Task: estimate the PBE result for a Si<sub>As</sub> center in CuAu-I ordered GaInAs<sub>2</sub> in P-4m2, #115 (1 out of 16) (remark: doubtful: it includes the strain energy of another functional's geometry).
Answer: substitution energy 1.31 eV

Q: What does PBEsol give for stishovite (SiO<sub>2</sub>) in P4<sub>2</sub>/mnm, #136?
A: The hole mass (harmonic mean over directions) is 1.223 m_e.

In experiments on bulk Ge2SSe (alloy, Pnma), the band gap is 1.38 eV (polarised absorption and photoreflectance).
Task: estimate the HSE06@PBE result for a two-dimensional (2D) nanosheet of Ge<sub>2</sub>SSe in P2<sub>1</sub>/m, #11 (number of layers: 2).
Answer: theoretical band gap 1.80 eV

When Ir (Fm-3m) is measured, the bulk modulus is 370 GPa (fcc).
Q: What does PET-OMat-S (machine-learned potential) give for fcc Ir in Fm-3m?
A: The bulk modulus is 334 GPa.

Q: What does PBE give for Ni<sub>2</sub>GeSi(010) in Pmc2<sub>1</sub>, #26 (thickness t = 11.5 Å)?
A: The work function is 4.37 eV.

Q: What does PET-OMat-S (machine-learned potential) give for Li2Zn2PAs in R3m?
A: The volume is 16.8 Å³ per atom.

Task: estimate the PBE+D3 result for a neutral O interstitial in Ag3CuI4 in P-43m (32-atom cell, from the pure elements) (remark: doubtful: it includes the strain energy of another functional's geometry).
Answer: formation energy 0.63 eV

Task: estimate the PBE+U result for CoLiCs<sub>2</sub>F<sub>6</sub> in R-3m, #166.
Answer: magnetic moment 0.40 μB per atom